DFT results

## Ca₅Se₄I₂ in R3m
r2SCAN+rVV10 results
volume: 29.3 Å³/atom

## Sr₂InSbO₆ in P2₁/c
PBE results
volume: 13.9 Å³/atom

## MnFeB in P4/mbm, spin polarization neglected
r2SCAN results
volume: 8.4 Å³/atom

## AgBiS₂ (silver bismuth sulfide) in R-3m
r2SCAN+rVV10 results
volume: 21.9 Å³/atom
experiment: AgBiS2 (P-3m1): volume = 22.79 Å³/atom (diffraction)

## NiMnCr₂O₆ in R3
r2SCAN+U results
volume: 9.6 Å³/atom

## U2PN in C2/m
r2SCAN+rVV10 results
volume: 18.0 Å³/atom

## ScSe (scandium monoselenide) in P6₃/mmc
r2SCAN results
volume: 20.6 Å³/atom
experiment: ScSe (Fm-3m): volume = 20.09 Å³/atom (diffraction)

## Ti₃O₄F₃ in Pmmm
r2SCAN+rVV10 results
volume: 12.4 Å³/atom

## LiCrGe2O6 in C2/c
r2SCAN+U results
volume: 11.2 Å³/atom
experiment: LiCrGe2O6 (P21/c): volume = 10.79 Å³/atom (295 K, diffraction)

## CH₃PCl₃ in P1
r2SCAN+D4 results
volume: 18.9 Å³/atom

## CaLaAg2 in Fm-3m
r2SCAN results
volume: 26.3 Å³/atom

## CsK(OH)₂·4H₂O in P4mm
r2SCAN+rVV10 results
volume: 9.7 Å³/atom

## Ta₆CN₂ in P-31m
r2SCAN results
volume: 13.4 Å³/atom

## LaAuSb₂ in P4/nmm
r2SCAN+rVV10 results
volume: 26.1 Å³/atom
experiment: volume = 25.66 Å³/atom (diffraction)

## NbMo₂CoB₃ in Cmcm
r2SCAN results
volume: 10.5 Å³/atom

## AgAsSe₂ in R-3m
r2SCAN results
volume: 21.4 Å³/atom
experiment: volume = 22.54 Å³/atom (diffraction)

## NaCrCl₃ in C222₁
r2SCAN+U results
volume: 24.3 Å³/atom

## La₂MnSi₂H₂ in Cmcm
r2SCAN results
volume: 17.7 Å³/atom

## La₆Ge₂As₇ in R-3, spin polarization neglected
r2SCAN results
volume: 27.4 Å³/atom

## Sr2OI3 in I4/m
r2SCAN+rVV10 results
volume: 35.2 Å³/atom

## CaAl₂ThO₆ in R32
HSE06 results
volume: 10.4 Å³/atom

## GdLu₂Co₆ in P-1
r2SCAN results
volume: 15.1 Å³/atom

## Li4CuNBr2 in Immm
r2SCAN results
volume: 17.2 Å³/atom

## AuGa₂O₄H in R-3m
r2SCAN results
volume: 10.2 Å³/atom

## CsK₂Fe₃F₁₂ in Pmma
r2SCAN+U results
volume: 15.6 Å³/atom

## Rb₂Ta₄O₁₁ in C2/m
r2SCAN results
volume: 16.2 Å³/atom

## RbKSn₂Bi₂ in P3m1
HSE06 results
volume: 40.1 Å³/atom

## Ba₂CrNpO₆ in P4/mbm
r2SCAN results
volume: 14.3 Å³/atom

## LuCuS₂ in P6₃mc
HSEsol results
volume: 19.2 Å³/atom
experiment: LuCuS2 (Pnma): volume = 20.06 Å³/atom (diffraction)

## U₂ScSb₃As₂ in I4/mmm
r2SCAN+rVV10 results
volume: 24.7 Å³/atom

## CsTlO₂ in P4₁2₁2
r2SCAN+rVV10 results
volume: 21.0 Å³/atom

## beta′-YMg₇
PBE results
volume: 24.1 Å³/atom